{"formula": "Cs5H4F", "sg": "R-3m", "xc": "OFR2", "remark": "doubtful", "average electron effective mass [m_0]": 0.59}
{"formula": "Ni₂Y₂Te", "sg": "P-6m2", "case": "(0001) plane strained biaxially by -2%", "xc": "HSEsol+SOC", "cell volume per atom [Å³/atom]": 21.2}
{"formula": "Li₂KRbSe₂", "sg": "P4mm", "case": "(110) plane strained biaxially by -3%", "xc": "DFT (r2SCAN)", "frequency of the lowest Γ-point optical mode (negative values denote imaginary frequencies) [1/cm]": 76.34, "average ε∞": 3.775, "orientationally averaged refractive index in the long-wavelength limit": 1.943}
{"formula": "BeS", "sg": "P42/mnm", "case": "+1.5% biaxial strain in the (001) plane", "xc": "DFT (PBEsol)", "remark": "without LO-TO splitting", "highest Γ-point phonon frequency [1/cm]": 618}
{"formula": "Ga6N2Sb3As", "sg": "P1", "xc": "DFT (PBEsol)", "DOS within ~0.4 eV of EF [states/eV per atom]": 0.129, "VRH shear modulus G [GPa]": 38.72, "Hill Young's modulus EH [GPa]": 98.56, "highest Γ-point phonon frequency of the simulation cell [1/cm]": 583.5, "excess enthalpy over a mechanical mixture of Imm2 Ga₃NAs₂ and Imm2 Ga₃NSb₂ [meV/atom]": 13.91, "Poisson's ratio (Voigt–Reuss–Hill average)": 0.273}
{"formula": "Ga₄Co₃Mn", "sg": "P4/mmm", "case": "+2% [001] uniaxial strain", "xc": "DFT (r2SCAN)", "frequency of the lowest Γ-point optical mode (negative values denote imaginary frequencies) [1/cm]": 86.76}
{"formula": "3R-silver aluminate", "case": "(0001) plane strained biaxially by +1%", "xc": "DFT (r2SCAN)", "a-axis length [Å]": 2.908, "c [Å]": 18.33, "crystallographic density Dx [g/cm^3]": 6.191, "average distance from each atom to its closest neighbor [Å]": 1.973, "minimum first-shell coordination distance d_min of O [Å]": 1.927, "longest O bond length in the first coordination shell [Å]": 2.109, "experimental value": "unstrained AgAlO2 (3-layer polytype, R-3m): a = 2.89, c = 18.27 Å (powder)"}
{"formula": "Cu2SiSe3", "sg": "Imm2", "case": "at 2 GPa", "xc": "HSEsol", "cell volume per atom [Å³/atom]": 19.8}
{"formula": "InAg₂Zr", "sg": "F-43m", "xc": "PET-OMAD-S (machine-learned potential)", "remark": "without LO-TO splitting", "highest Γ-point phonon frequency [1/cm]": 181}
{"formula": "CuTiB", "sg": "P-3m1", "xc": "DFT (PBEsol)", "cell volume per atom [Å³/atom]": 11.3}
{"formula": "Sc₄As₃Se", "sg": "Pm-3m", "xc": "TPSS", "cell volume per atom [Å³/atom]": 20.4}
{"formula": "SnNiF₆", "sg": "R-3", "case": "at a pressure of 10 GPa", "xc": "DFT (r2SCAN)", "remark": "without LO-TO splitting", "highest Γ-point phonon frequency [1/cm]": 636}